Calculated properties

Formula	Space group	System	Theory	Remark	Result	experiment
V2IrC	R3m, no. 160	+1% strain applied along the [11-20] axis	SOGGA	-	density of states within about 0.2 eV of the Fermi level 0.571 states/eV per atom; mean Fermi velocity 3.089 10⁵ m/s; energy relative to the unstrained cell 1.489 meV/atom; uniaxial stress, positive in tension 4.166 GPa	-
MgCd4Se5	R3m, no. 160	-1.2% biaxial strain parallel to (0001)	PET-OMAD-S (machine-learned potential)	-	volume 27.4 Å³ per atom	-
NbPt2	Immm	+1% uniaxial strain along [010]	r2SCAN meta-GGA	-	volume 15.9 Å³ per atom	unstrained NbPt2 (Immm): volume 15.60 Å³/atom (diffraction)
Ba3SrTa2O9	P-3m1, no. 164	-1% biaxial strain parallel to (0001)	DFT (PBEsol)	-	energy relative to the unstrained cell 1.820 meV/atom; mean in-plane stress, positive in tension -1.918 GPa	-
Cd2SSe	Cm, no. 8	-	DFT (PBEsol)	-	volume 26.4 Å³ per atom	-
IrPt	R-3m	-	TM	-	resistivity times mean free path, ρλ (in the basal plane) 4.420 10⁻¹⁶ Ω m²; resistivity times mean free path, ρλ (along c) 3.937 10⁻¹⁶ Ω m²	-
SrFI	P4/nmm	-	SCAN+rVV10	-	formation energy -3.28 eV per atom	-
NiCu3	Pm-3m, no. 221	in the PtCu3 lattice	DFT-LDA	-	net magnetic moment 0.00 μB per atom	-
Pd2B	Pnnm, no. 58	-3.6% biaxial strain parallel to (100)	HSE06 hybrid DFT	-	lowest optical phonon at the zone centre (negative if imaginary) 85.73 cm⁻¹	-
TaCoNiCu	Pmmm, no. 47	-	mBEEF	-	density of states within about 0.2 eV of the Fermi level 1.258 states/eV per atom; mean Fermi velocity 1.992 10⁵ m/s	-
BaPbHf2O6	Imm2, no. 44	-	DFT (PBEsol)	-	hole mass (harmonic mean over directions) 1.159 m_e	-
Cu2HgSnSe2Te2	Fmm2, no. 42	-	SevenNet-0 (machine-learned potential)	-	formation energy -0.23 eV per atom	-
PdPt5Fe2	I4/mmm, no. 139	-	r2SCAN meta-GGA	not the ground state	formation energy -0.28 eV per atom	-
cadmium silicon arsenide	I-42d, no. 122	in the ZnSiAs2 lattice	r2SCAN meta-GGA	-	mean distance to the nearest neighbour 2.351 Å; mean distance from the Cd site to its 4 nearest neighbours 2.539 Å	-
In2O3	Pnnm	-	r2SCAN meta-GGA	-	volume 18.0 Å³ per atom	In2O3 (R-3c): volume 12.61 Å³/atom (diffraction)
KIrS2	P-3m1, no. 164	-	DFT (PBEsol)	-	mean electron effective mass 0.43 electron masses	-
macedonite (lead titanate)	-	-3.6% strain applied along the [100] axis	r2SCAN meta-GGA	doubtful: two programs disagree under PBEsol	lattice constant c 4.623 Å	unstrained PbTiO3 (tetragonal perovskite, P4mm): a = 3.904, c = 4.15 Å (298 K)
perovskite KZnF3	Pm-3m	at 5 GPa	DFT (PBEsol)	-	volume 12.6 Å³ per atom	KZnF3 (Pm-3m) at ambient pressure: volume 13.29 Å³/atom (diffraction)
Ru4Al3In9	P1, no. 1	+2.4% biaxial strain parallel to (001)	SevenNet-l3i5 (machine-learned potential)	-	energy relative to the unstrained cell 8.068 meV/atom; mean in-plane stress, positive in tension 2.388 GPa	-
RhPt3	I4/mmm, no. 139	-	r2SCAN+rVV10	-	density of states within about 0.2 eV of the Fermi level 1.788 states/eV per atom; mean Fermi velocity 3.604 10⁵ m/s	-
CaYNO	P4/mmm	-	HSE12s	-	calculated band gap 1.88 eV	-
WRu2Cu	Fm-3m	-	PET-OMat-S (machine-learned potential)	-	formation energy 0.08 eV per atom	-
TeO3	R-3c	+2.4% biaxial strain in the (0001) plane, other dimensions held	LAK	-	energy relative to the unstrained cell 7.074 meV/atom; mean in-plane stress, positive in tension 4.704 GPa	-
CdSbP	C2	+1.5% uniaxial strain along [100]	r2SCAN meta-GGA	without LO-TO splitting	highest zone-center phonon frequency 418 cm⁻¹	-
ZnAlPS	R3m	-	PET-MAD-S 1.6 (machine-learned potential)	-	bulk modulus 76 GPa	-
cadmium oxide	Fm-3m, no. 225	-0.8% biaxial strain parallel to (001)	PET-OMAD-S (machine-learned potential)	without LO-TO splitting	highest zone-center phonon frequency 284 cm⁻¹	unstrained CdO (rocksalt, Fm-3m): highest zone-centre phonon 262 cm⁻¹ (infrared measurements)
Bi4Te3S3	Pmn2_1, no. 31	-	r2SCAN+D3(BJ)	-	volume 31.4 Å³ per atom	-
IrPdCuGa	F-43m	at 5 GPa	optB88-vdW	-	density of states within about 0.2 eV of the Fermi level 0.358 states/eV per atom; mean Fermi velocity 5.586 10⁵ m/s	-
Ba2GaTe4	P2_1/m, no. 11	-	PET-OMat-S (machine-learned potential)	-	volume 38.1 Å³ per atom	-
cesium hexafluoroiodate(V)	R-3, no. 148	(10-10) biaxial strain, ε_∥ = +2%, ε_⊥ = 0	G0W0+BSE	-	binding energy of the lowest direct exciton 2.385 eV; energy of the lowest bright exciton 5.095 eV; refractive index at 589 nm with excitons 1.569	-
Zr2SnS6	C2/m, no. 12	-	mBEEF	-	hole mass (harmonic mean over directions) 0.848 m_e	-
Ta2CrRh9	P-3m1, no. 164	-	BEEF-vdW	-	formation energy -0.41 eV per atom	-